First-principles data

| crystal | space group | system | method | remark | result | expt. |
|---|---|---|---|---|---|---|
| Ge6Si5Sn | P3m1, #156 | - | PET-MAD-S 1.6 (machine-learned potential) | - | single-crystal elastic constant C44 36.67 GPa; Poisson's ratio (Hill) 0.259; Vickers hardness predicted by an empirical model 6.308 GPa; polycrystalline P-wave velocity 5.482 km s⁻¹; aggregate shear-wave velocity VS 3.129 km s⁻¹; elastic-constant Debye temperature TD 366.5 K | - |
| CaF4Pb | R-3m, #166 | - | PET-MAD-S 1.6+D3(BJ) (machine-learned potential) | - | single-crystal elastic constant C44 34.38 GPa; Poisson's ratio (Hill) 0.332; polycrystalline P-wave velocity 4.516 km s⁻¹; aggregate shear-wave velocity VS 2.264 km s⁻¹; elastic-constant Debye temperature TD 304.6 K | - |
| GeSeSn2Te2 | P3m1, #156 | - | PET-OMat-S (machine-learned potential) | - | single-crystal elastic constant C44 18.91 GPa; Poisson's ratio (Hill) 0.266; polycrystalline P-wave velocity 2.910 km s⁻¹; aggregate shear-wave velocity VS 1.642 km s⁻¹; elastic-constant Debye temperature TD 174.9 K | - |
| Cd3Zn5S8 | P3m1 | - | Stillinger-Weber (force field) | - | single-crystal elastic constant C44 27.91 GPa; Poisson's ratio (Hill) 0.312; polycrystalline P-wave velocity 5.389 km s⁻¹; aggregate shear-wave velocity VS 2.814 km s⁻¹; elastic-constant Debye temperature TD 336.9 K | - |
| Zn2HfSiO6 | R3 | - | SevenNet-0 (machine-learned potential) | - | single-crystal elastic constant C44 92.81 GPa | - |
| AlAsGaSb | P3m1, #156 | - | PET-MAD-S 1.6 (machine-learned potential) | - | single-crystal elastic constant C44 27.65 GPa; Poisson's ratio (Hill) 0.258; Vickers hardness predicted by an empirical model 4.903 GPa; polycrystalline P-wave velocity 4.622 km s⁻¹; aggregate shear-wave velocity VS 2.640 km s⁻¹; elastic-constant Debye temperature TD 294.3 K | - |
| ceria (CeO2) | - | - | DFT-PBEsol | - | single-crystal elastic constant C44 60.26 GPa; Poisson's ratio (Hill) 0.316; polycrystalline P-wave velocity 6.432 km s⁻¹; aggregate shear-wave velocity VS 3.333 km s⁻¹; elastic-constant Debye temperature TD 471.1 K | C44 60 GPa (fluorite, single crystal, 298 K), Poisson's ratio 0.311 (cubic), longitudinal speed of sound 6.357 km/s (cubic fluorite, ceramic, ultrasonic time of flight in Paris-Edinburgh press), transverse speed of sound 3.39 km/s (cubic fluorite, ceramic, ultrasonic time of flight in Paris-Edinburgh press), Debye temperature 455 K (polycrystal, calorimetric, T^3 term of the heat capacity below 10 K) |
| BiHf2KO6 | P4/mmm, #123 | - | MACE-MPA-0 (machine-learned potential) | - | single-crystal elastic constant C44 39.87 GPa; Poisson's ratio (Hill) 0.328; polycrystalline P-wave velocity 5.532 km s⁻¹; aggregate shear-wave velocity VS 2.797 km s⁻¹; elastic-constant Debye temperature TD 386.7 K | - |
| As3K5Sr2 | I4/mmm, #139 | - | MACE-MPA-0 (machine-learned potential) | - | single-crystal elastic constant C44 9.98 GPa; Poisson's ratio (Hill) 0.255; polycrystalline P-wave velocity 3.419 km s⁻¹; aggregate shear-wave velocity VS 1.960 km s⁻¹; elastic-constant Debye temperature TD 196.6 K | - |
| Au | Fm-3m, #225 | - | DFT-PBE | - | single-crystal elastic constant C44 29.95 GPa; Poisson's ratio (Hill) 0.433; polycrystalline P-wave velocity 3.079 km s⁻¹; aggregate shear-wave velocity VS 1.059 km s⁻¹; elastic-constant Debye temperature TD 137.1 K | C44 42 GPa (cubic, single crystal, 296.5 K), Poisson's ratio 0.42 (hard drawn), longitudinal speed of sound 3240 m/s (293 K, hard-drawn), transverse speed of sound 1.2 km/s (approximate), Debye temperature 170 K (3-layer polytype, calorimetric, Debye curve fitted where Cm = half of 3R) |
| Ge2PbSi | P3m1, #156 | - | PET-OMat-S (machine-learned potential) | - | single-crystal elastic constant C44 20.55 GPa; Poisson's ratio (Hill) 0.295; polycrystalline P-wave velocity 3.625 km s⁻¹; aggregate shear-wave velocity VS 1.956 km s⁻¹; elastic-constant Debye temperature TD 216.0 K | - |
| L12 Fe3Pd | - | - | DFT-PBEsol | - | single-crystal elastic constant C44 77.49 GPa; maximum local spin moment 2.665 μ_B; Poisson's ratio (Hill) 0.399 | - |
| HgSe5TeZn5 | P3m1, #156 | - | PET-OMat-S (machine-learned potential) | - | single-crystal elastic constant C44 19.73 GPa | - |
| wurtzite CdS | P63mc | - | PBE+D3(BJ) | - | single-crystal elastic constant C44 13.67 GPa; Poisson's ratio (Hill) 0.378; polycrystalline P-wave velocity 4.103 km s⁻¹; aggregate shear-wave velocity VS 1.817 km s⁻¹; elastic-constant Debye temperature TD 208.9 K | C44 14.89 GPa (hexagonal (6mm), single crystal), Poisson's ratio 0.38 (hexagonal, polycrystal, 293 K), longitudinal speed of sound 4.24 km/s (wurtzite), transverse speed of sound 1800 m/s, or 1.8 km/s (hexagonal, class 6mm, piezoelectrically stiffened shear mode v4D), Debye temperature 215 K (wurtzite, calorimetric, low-temperature limit) |
| WC-type VN | P-6m2 | - | PET-OMAD-S (machine-learned potential) | - | single-crystal elastic constant C44 244.7 GPa | - |
| InP | P6_3mc, #186 | at the lattice parameters of InAs | DFT-PBEsol | - | single-crystal elastic constant C44 25.79 GPa; Poisson's ratio (Hill) 0.193; polycrystalline P-wave velocity 4.306 km s⁻¹; aggregate shear-wave velocity VS 2.656 km s⁻¹; elastic-constant Debye temperature TD 287.1 K | InP (zincblende, F-43m): Poisson's ratio 0.369 (300 K, stress and strain within {111} plane; derived from measured elastic constants, ultrasonic wave velocity); unstrained InP (F-43m): longitudinal speed of sound 5.16 km/s, Debye temperature 420 K; unstrained InP (zincblende, F-43m): transverse speed of sound 3.1 km/s (300 K) |
| AgCs2I6Sb | P4/mmm, #123 | - | DFT-PBE | doubtful | single-crystal elastic constant C44 4.78 GPa; Poisson's ratio (Hill) 0.296; polycrystalline P-wave velocity 2.193 km s⁻¹; aggregate shear-wave velocity VS 1.180 km s⁻¹; elastic-constant Debye temperature TD 109.8 K | - |
| HgMgS4Zn2 | P3m1, #156 | - | MACE-MPA-0 (machine-learned potential) | - | single-crystal elastic constant C44 17.08 GPa; Poisson's ratio (Hill) 0.336; polycrystalline P-wave velocity 4.422 km s⁻¹; aggregate shear-wave velocity VS 2.195 km s⁻¹; elastic-constant Debye temperature TD 259.4 K | - |
| CoMn3NiPd | P4mm, #99 | - | PET-OMat-S (machine-learned potential) | - | single-crystal elastic constant C44 94.80 GPa | - |
| Fe2Pd9Pt | P4/mmm, #123 | - | EAM (force field) | - | single-crystal elastic constant C44 85.67 GPa | - |
| Fe3PdN | Pm-3m | - | DFT-PBEsol | - | single-crystal elastic constant C44 88.96 GPa; maximum local spin moment 2.504 μ_B; Poisson's ratio (Hill) 0.303; polycrystalline P-wave velocity 6.316 km s⁻¹; aggregate shear-wave velocity VS 3.359 km s⁻¹; elastic-constant Debye temperature TD 502.8 K | - |
| ordered PbS0.5Se0.5 | P3m1, #156 | - | DFT-PBEsol | - | single-crystal elastic constant C44 11.85 GPa | - |
| Ba2O6SnTi | P4/mmm, #123 | - | rigid-ion Morse (force field) | - | single-crystal elastic constant C44 111.9 GPa; Poisson's ratio (Hill) 0.257; polycrystalline P-wave velocity 6.493 km s⁻¹; aggregate shear-wave velocity VS 3.714 km s⁻¹; elastic-constant Debye temperature TD 516.7 K | - |
| K5Sr2Sb3 | I4/mmm | - | MACE-MPA-0 (machine-learned potential) | - | single-crystal elastic constant C44 9.58 GPa; Poisson's ratio (Hill) 0.252; polycrystalline P-wave velocity 3.144 km s⁻¹; aggregate shear-wave velocity VS 1.811 km s⁻¹; elastic-constant Debye temperature TD 172.4 K | - |
| CPTa2 | P6_3/mmc, #194 | - | PET-OMAD-S (machine-learned potential) | - | single-crystal elastic constant C44 200.1 GPa; Poisson's ratio (Hill) 0.261; polycrystalline P-wave velocity 5.731 km s⁻¹; aggregate shear-wave velocity VS 3.258 km s⁻¹; elastic-constant Debye temperature TD 455.7 K | - |
| Cu2MgSiO4 | P-3m1 | - | SevenNet-l3i5 (machine-learned potential) | - | single-crystal elastic constant C44 24.57 GPa | - |
| GeHgIr4Mn2 | R-3m, #166 | - | SevenNet-l3i5 (machine-learned potential) | - | single-crystal elastic constant C44 34.17 GPa; Poisson's ratio (Hill) 0.397; polycrystalline P-wave velocity 3.413 km s⁻¹; aggregate shear-wave velocity VS 1.409 km s⁻¹; elastic-constant Debye temperature TD 193.4 K | - |
| CaO2Zn | P3m1, #156 | at p = 0.5 GPa | CHGNet 0.3.0 (machine-learned potential) | - | single-crystal elastic constant C44 20.84 GPa; Poisson's ratio (Hill) 0.388; polycrystalline P-wave velocity 5.801 km s⁻¹; aggregate shear-wave velocity VS 2.484 km s⁻¹; elastic-constant Debye temperature TD 338.1 K | - |
| In3N8V3 | P-6, #174 | - | PET-OMat-S (machine-learned potential) | - | single-crystal elastic constant C44 16.48 GPa | - |
| B2 IRb | - | - | MS2 | - | single-crystal elastic constant C44 5.25 GPa | - |
| LaSbIn2O6 | P-3m1 | - | MACE-MPA-0+D3(BJ) (machine-learned potential) | - | single-crystal elastic constant C44 56.29 GPa; Poisson's ratio (Hill) 0.330; polycrystalline P-wave velocity 5.385 km s⁻¹; aggregate shear-wave velocity VS 2.716 km s⁻¹; elastic-constant Debye temperature TD 365.8 K | - |
| Co3PdSi4 | R3 | - | GFN1-xTB (tight binding) | - | single-crystal elastic constant C44 59.43 GPa; Poisson's ratio (Hill) 0.349; polycrystalline P-wave velocity 5.942 km s⁻¹; aggregate shear-wave velocity VS 2.864 km s⁻¹; elastic-constant Debye temperature TD 415.4 K | - |